How well do first-principles methods describe Ca2Al2SiO7 (P-421m)?

Volume
- calculated, r²SCAN: 12.34 Å³/atom
- experiment: 12.57 Å³/atom (diffraction)

Static dielectric constant
- calculated, r²SCAN: 8.79
- experiment: 8.2 (gehlenite, 298 K, at 1 MHz)